First-principles data

crystal & symmetry & case & observed & method & remark & result \\
\hline
wadsleyite (magnesium orthosilicate) & - & +1% uniaxial strain along [001] & unstrained Mg2SiO4 (Pnma): optical gap 8.4 eV (optical absorption and reflectivity) & HSE06@PBE & - & calculated electronic band gap 6.59 eV \\
Si$_4$TaTi$_2$Zr & Pm & - & - & MACE-MPA-0 (machine-learned potential) & - & average volume per atom 15.7 Å³/atom \\
Rb2SnI6 & Fm-3m & +1.2% biaxial strain in the (001) plane & unstrained Rb2SnI6 (Fm-3m): volume 43.36 Å³/atom (diffraction) & PET-MAD-S 1.6 (machine-learned potential) & - & average volume per atom 43.7 Å³/atom \\
w-aluminum nitride & - & +1.5% biaxial strain in the (0001) plane & unstrained AlN (2H, P63mc): band gap 6.2 eV (300 K) & GW (G0W0 from PBE) & - & calculated electronic band gap 5.16 eV \\
MoRu$_6$W & P-6m2 & on the lattice of WMoCo6 & - & DFT (PBEsol) & - & calculated electronic band gap 0.00 eV \\
HfZrNb2O8 & Amm2 & - & - & r2SCAN meta-GGA & doubtful: the average over energy may be far from the value at the Fermi level itself, and can even change the other way & density of states within about 0.4 eV of the Fermi energy 0.565 states/eV per atom \\
AlBN2 & Pmmn & at 6 GPa & - & DFT-LDA & - & calculated minimum vertical band gap 3.897 eV \\
In₂GaAlO₆ & R3 & (0001) in-plane biaxial strain of -3% & - & DFT (PBEsol) & - & strain component in the direction normal to (0001) 2.569 % \\
Ge$_9$Si$_6$Sn & P3m1 & +2.4% biaxial strain in the (0001) plane & - & HSE06 hybrid DFT & doubtful: the step to a band edge, which was taken from another method's bands, may not hold here & calculated electronic band gap 0.00 eV \\
Cu$_2$GaInSe$_4$ & I-4 & +3% biaxial strain in the (001) plane & - & CHGNet 0.3.0 (machine-learned potential) & - & average volume per atom 24.0 Å³/atom \\
austenite (iron) & - & - & volume 11.89 Å³/atom (diffraction) & DFT (PBEsol) & not the ground state; doubtful & average volume per atom 9.9 Å³/atom \\
BaO$_6$SnSrTi & F-43m & -1.5% biaxial strain in the (001) plane & - & rigid-ion Morse (force field) & - & strain energy E$_s$ 5.048 meV per atom; average in-plane stress (tensile positive) -4.250 GPa \\
LuNi$_2$Si$_2$ & I4/mmm & on the lattice of HfNi2Si2 & - & DFT (PBE) & - & ρλ product along [001] 6.524 10⁻¹⁶ Ω m² \\
MnIrB2P2 & P1 & - & - & DFT (PBEsol) & doubtful & density of states within about 0.2 eV of the Fermi energy 0.192 states/eV per atom \\
AlGa$_2$In$_3$P$_6$ & Cm & - & - & DFT (PBEsol) & - & hole effective mass (harmonic mean over directions) 0.199 m_e \\
As$_2$Cr$_2$Sr & I4/mmm & +3.6% uniaxial strain along [001] & - & r2SCAN meta-GGA & doubtful: it relaxed to a cell whose proportions differ from the given one's by over 8% & total magnetic moment per atom 0.00 Bohr magnetons per atom \\
HfO$_4$V & P2$_1$/c & +0.8% uniaxial strain along [010] & - & MACE-MPA-0 (machine-learned potential) & - & average volume per atom 11.6 Å³/atom \\
Hf$_3$NbSe$_8$ & - & 2D sheet & - & DFT (PBEsol) & - & density of states within about 0.2 eV of the Fermi energy 0.365 states/eV per atom \\
AlInN$_2$ & P-4m2 & - & Al0.5In0.5N (alloy, wurtzite, P63mc): optical gap 2.56 eV (film, sputtered on sapphire, degenerate n-type 10^20-10^21 cm-3, Burstein-Moss shifted) & HSE06 hybrid DFT & - & calculated minimum vertical band gap 2.258 eV \\
AgCuNi$_4$Sn$_2$ & R-3m & -1.6% biaxial strain in the (0001) plane & - & DFT-LDA & - & density of states within about 0.2 eV of the Fermi energy 0.551 states/eV per atom \\
MgPt & P213 & - & - & r2SCAN meta-GGA & - & calculated electronic band gap 0.00 eV \\
B$_2$Hg$_2$O$_5$ & P-1 & - & - & DFT (PBE) & - & average volume per atom 16.6 Å³/atom \\
Al$_4$SSe$_3$ & P3m1 & - & - & PET-OMat-S+D3(BJ) (machine-learned potential) & - & heat of formation -0.71 eV per atom \\
fluorite-type cobalt disilicide & - & -0.8% biaxial strain in the (110) plane & - & PET-MAD-S 1.6 (machine-learned potential) & without LO-TO splitting & highest-frequency Γ mode without LO–TO splitting 322 cm^-1 \\
SnSiO4 & Cmmm & +0.8% biaxial strain in the (001) plane & - & r2SCAN+D3(BJ) & - & strain energy E$_s$ 1.495 meV per atom; average in-plane stress (tensile positive) 3.647 GPa \\
Bi$_2$SbTe$_3$ & P-3m1 & - & - & DFT (PBEsol) & - & unit-cell parameter a 4.750 Å; lattice constant c 9.578 Å; crystallographic density D$_x$ 8.184 g/cm3; mean distance to the closest neighbouring atom 3.164 Å \\
ScGaSi2O7 & C2 & - & - & SevenNet-l3i5 (machine-learned potential) & - & heat of formation -2.72 eV per atom \\
chalcopyrite LiInTe2 & I-42d & - & band gap 1.5 eV (tetragonal, direct) & GW (G0W0 from PBE) & - & calculated electronic band gap 2.33 eV \\
spinel LiO$_4$V$_2$ & - & started as Fd-3m & - & DFT (PBE) & - & total magnetic moment per atom 0.41 Bohr magnetons per atom \\
tetragonal rutile vanadium dioxide & - & - & - & PBE+U & - & highest spin magnetic moment among all atomic sites 1.172 Bohr magnetons \\
WTi3Si4 & Pmm2 & - & - & DFT (PBEsol) & doubtful: it includes the strain energy of another functional's geometry & heat of formation -0.47 eV per atom \\
BaTiO3 & Amm2 & -1% biaxial strain in the (100) plane & - & PET-OMAD-S (machine-learned potential) & - & strain energy E$_s$ 1.492 meV per atom; average in-plane stress (tensile positive) -1.871 GPa \\